{"compound": "Ta-Os compound Ta2Os", "space_group": "No. 164", "method": "DFT (r2SCAN)", "atomic volume [Å^3/atom]": 17}
{"compound": "ScCuSSe", "space_group": "No. 12", "method": "DFT-PBEsol", "atomic volume [Å^3/atom]": 19}
{"compound": "nickel sulfide Ni3S", "space_group": "No. 12", "system": "under 5 GPa pressure", "method": "DFT-PBEsol", "atomic volume [Å^3/atom]": 11}
{"compound": "Mn2IrCo2CuAl2", "space_group": "No. 115", "system": "P-4m2 atomic arrangement with 100% mixed pairs", "method": "DFT-PBEsol", "atomic volume [Å^3/atom]": 12}
{"compound": "Zr3GeO8", "space_group": "I-42m", "system": "-0.8% uniaxial strain along [001]", "method": "rigid-ion Morse (force field)", "atomic volume [Å^3/atom]": 11, "observed": "unstrained Zr3GeO8 (I-42m): volume = 10.91 Å³/atom (diffraction)"}
{"compound": "CrAu5", "space_group": "Cmmm", "method": "DFT-PBEsol", "atomic volume [Å^3/atom]": 17}
{"compound": "barium silver phosphide Ba4AgP", "space_group": "No. 10", "method": "DFT-PBEsol", "atomic volume [Å^3/atom]": 48}
{"compound": "ordered Cd0.6Hg0.4Se0.4Te0.6", "space_group": "No. 8", "method": "DFT-PBEsol", "remark": "doubtful: it relaxed to a cell whose proportions differ from the given one's by over 8%", "atomic volume [Å^3/atom]": 32}
{"compound": "strontium rhodium sulfide SrRh2S6", "space_group": "No. 162", "method": "DFT (r2SCAN)", "atomic volume [Å^3/atom]": 20}
{"compound": "BaSrMnZn2As2O2", "space_group": "No. 107", "method": "DFT-PBEsol", "atomic volume [Å^3/atom]": 18}
{"compound": "Pu2InGe", "space_group": "P4/mmm", "method": "hybrid DFT (HSE06)", "remark": "not the ground state; doubtful: it relaxed to a cell whose proportions differ from the given one's by over 8%", "atomic volume [Å^3/atom]": 25}
{"compound": "Mg-Pd compound MgPd3", "space_group": "No. 59", "system": "under 6 GPa pressure", "method": "PET-OMat-S (machine-learned potential)", "atomic volume [Å^3/atom]": 15}